At the r²SCAN level, AlB2-type ZrB2 shows a N(E) within ~0.4 eV of E_F of 0.100 states/eV per atom.
According to HISS, hexagonal CoPd (#187) (remark: doubtful: the run may have ended in a false, metastable or unconverged electronic or spin state) has a N(E) within ~0.4 eV of E_F of 0.428 states/eV per atom, a degree of spin polarisation around E_F of -54.74 % and a maximum site-projected spin moment of 2.427 Bohr magnetons. In experiments on CoPd (alloy, Fm-3m), the ordered moment is 2 μB (for Co, neutron diffuse scattering).
At the GGA-PBEsol level, a neutral O interstitial in Ir2HgO6 (P-31m) (27-atom cell) shows a N(E) within ~0.4 eV of E_F of 0.693 states/eV per atom, a degree of spin polarisation around E_F of -0.27 %, a net spin magnetisation per cell of 0.522 Bohr magnetons and a maximum site-projected spin moment of 0.131 Bohr magnetons.
According to r²SCAN, orthorhombic PbGe4 (#44) has a N(E) within ~0.4 eV of E_F of 0.085 states/eV per atom.
According to GFN1-xTB (tight binding), tetragonal Ti4O5 (#87) has a N(E) within ~0.4 eV of E_F of 2.155 states/eV per atom.
At the HSE12 level, a Si-on-As substitution in tetragonal Sc4AsSe3 (#139) (1 in 4) shows a N(E) within ~0.4 eV of E_F of 0.311 states/eV per atom.
According to SOGGA11, an Au-on-Cu substitution (next to 6 Ag and 6 Cu) in rhombohedral Ag2Cu7 (#148) (1 in 28) has a N(E) within ~0.4 eV of E_F of 0.305 states/eV per atom.
According to r²SCAN, a neutral Ti vacancy (site 1 of 3) in NbTi3O8 (Cm) (36-atom cell) has a N(E) within ~0.4 eV of E_F of 0.390 states/eV per atom.